Simulation summary

[G₀W₀@r2SCAN] SrCaSi [Pnma]: Nv*K* (holes, G_0W_0) = 4.7, single-shot GW effective mass of holes in the lightest direction = 0.30 m_0, mh* (G0W0, heaviest direction) = 3.39 m_0, assured hole complexity factor (G0W0) = 4.7, assured hole density-of-states effective mass (G0W0) = 1.57 m_0
[r2SCAN+rVV10] Ca(N3)2 [Fddd]: V/N = 12.9 A^3/atom
[r2SCAN+U] LiNbO3-type MnTiO3 (remark: without scattering by spins): a-axis lattice thermal conductivity κ_lat at 300 K (r2SCAN+U, phonon BTE) = 7.61 W m⁻¹ K⁻¹, b-axis κL at 300 K from the phonon BTE with r2SCAN+U = 7.61 W m⁻¹ K⁻¹, r²SCAN+U Boltzmann transport lattice thermal conductivity κ_lat along [001] at 300 K = 7.41 W m⁻¹ K⁻¹, largest eigenvalue of κ_lat (r2SCAN+U, phonon BTE, T = 300 K) = 7.61 W m⁻¹ K⁻¹, average κL at 300 K without isotope scattering (r2SCAN+U, phonon BTE) = 7.55 W m⁻¹ K⁻¹
[r²SCAN] Ni(BF4)F [C2/c, #15]: ΔEf = -2.68 eV per atom
[r²SCAN] D8m V5Si3: V/N = 12.8 A^3/atom [measured: volume = 13.21 Å³/atom (diffraction)]
[an independent-particle absorption spectrum (r2SCAN, shifted to HSE06's gap)] orthorhombic SrZrO3 [Pnma, #62], gap: HSE06, wavelength: 589, thickness: 500: calculated optical absorption edge minus bandgap = 0.18 eV, index of refraction n for 589 nm light = 2.02, birefringence (λ = 589 nm) = 0.010
[r2SCAN+rVV10] CuMg2GaSe4 [I-42m, #121]: compression modulus = 60 GPa
[Boltzmann equation in r2SCAN] Cu3NbTe2Se2 [Cmm2, #35]: Wigner coherence term as a fraction of the total lattice thermal conductivity at 300 K (r2SCAN, Boltzmann transport) = 0.91 %, lattice thermal conductivity anisotropy ratio κ_max/κ_min at 300 K (BTE, r2SCAN) = 1.08, minimum principal component of κph(300 K) from the BTE at the r²SCAN level = 4.59 W m⁻¹ K⁻¹, mean relative phonon linewidth at 300 K (r2SCAN) = 1.4 %, mean phonon thermal conductivity at 300 K calculated with the r2SCAN functional = 4.83 W m⁻¹ K⁻¹
[HSE] Cu8SiS6 [Pmn21]: calculated energy gap = 1.99 eV [measured: Cu8SiS6 (phase matching PDF 00-039-1198, Pmn21): band gap = 1.84 eV (film, photoluminescence)]
[r2SCAN+rVV10] Al2SbAs [I-42d, #122]: phononic thermal conductivity κph parallel to the crystallographic a axis at 300 K from the BTE at the r2SCAN level = 42.50 W m⁻¹ K⁻¹, component of the lattice thermal conductivity tensor along b at 300 K (DFT-r2SCAN, BTE) = 42.50 W m⁻¹ K⁻¹, c-axis lattice thermal conductivity at 300 K from the Boltzmann transport equation with r2SCAN = 39.38 W m⁻¹ K⁻¹, MFP below which phonons contribute 50% of κ_lat at 300 K (r²SCAN, BTE) = 407.3 nm, direction-averaged phonon thermal conductivity of the isotopically pure crystal at 300 K from the Boltzmann transport equation with r2SCAN = 42.31 W m⁻¹ K⁻¹, 4ph scattering rate Γ_4ph normalised by the total rate for heat-carrying modes at 300 K (BTE with r2SCAN force constants) = 15.1 %
[r²SCAN] Cd2ZrO4 [C2/m, #12]: net magnetization = 0.00 μ_B/atom
[Boltzmann equation in r2SCAN] GaAlN2 [P3m1, #156]: Wigner coherence term as a fraction of the total lattice thermal conductivity at 300 K (r2SCAN, Boltzmann transport) = 0.00 %, lattice thermal conductivity anisotropy ratio κ_max/κ_min at 300 K (BTE, r2SCAN) = 1.61, minimum principal component of κph(300 K) from the BTE at the r²SCAN level = 132.65 W m⁻¹ K⁻¹, r2SCAN BTE mode-averaged phonon linewidth normalized by frequency at 300 K = 0.30 %, mean phonon thermal conductivity at 300 K calculated with the r2SCAN functional = 186.33 W m⁻¹ K⁻¹
[r²SCAN] Cd4ZnSe5 [R3m]: maximum directional lattice thermal conductivity at 300 K from the Boltzmann transport equation with r2SCAN = 4.42 W m⁻¹ K⁻¹
[r2SCANh] wolframite-type ScNbO4: net magnetization = 0.00 μ_B/atom
[r²SCAN] La4P3Se [Cmmm, #65]: lowest principal value of ρe-ph at 300 K from r2SCAN with any correction for spin-orbit interaction = 22.27 μΩ cm
[r²SCAN] Sc3SiC [Pm-3m, #221]: ΔEf = -0.78 eV per atom
[r2SCAN+U+rVV10] Ge2Te3 [P-31m, #162]: density = 5.95 g/cm³, decomposition energy (negative if stable) = 19 meV per atom, electronic DOS g(EF) = 0.39 per eV per atom
[TASK] Cu2Al2Se3S [C2, #5]: calculated direct–fundamental bandgap difference (TASK) = 0.00 eV
[r²SCAN] (211) RhPb2 surface [I4/mcm, #140]: surface energy per unit area = 0.59 J/m²
[r2SCAN+rVV10] SiTe2 [C2/c, #15]: compression modulus = 21 GPa
[the Bethe-Salpeter equation (on r2SCAN's bands)] α-CdCrO4: Bethe-Salpeter binding energy Eb of the first singlet exciton = 1.264 eV, exciton singlet–triplet splitting = 479.8 meV, lowest bright exciton oscillator strength for optimally polarised light = 2.3 per nm³, first bright exciton's total oscillator strength = 0.77 per nm³, energy of the first non-dark singlet exciton relative to the lowest singlet = 0.000 meV, splitting between the lowest singlet and the lowest bright exciton = 272 meV
[Boltzmann equation in r2SCAN+U, with Hg's mass set to 65.4] Mg6HgMnO8 [P4/mmm], temperature: 300, grain: 20, mass of: Hg, mass: 65.4: average frequency-normalised phonon broadening at 300 K from Boltzmann transport in r2SCAN+U with a modified mass for one element = 5.04 %, τ_4ph⁻¹/τ_tot⁻¹ of heat-carrying modes (300 K, BTE, r²SCAN+U, modified mass for one element) = 12.9 %, phonon mean free path at 50% cumulative lattice thermal conductivity at 300 K (BTE, r2SCAN+U, one element's mass changed) = 10.3 nm
[Boltzmann equation in the hybrid HSE06] Mg3IrO6 [R-3, #148], temperature: 300: mean frequency-normalised phonon linewidth at 300 K from HSE06 Boltzmann transport = 3.16 %, relative coherence contribution to the lattice thermal conductivity at 300 K (BTE, HSE06) = 15.37 %
[r²SCAN] (11-20) LaPt2B surface [P6222, #180]: surface energy per unit area = 1.28 J/m²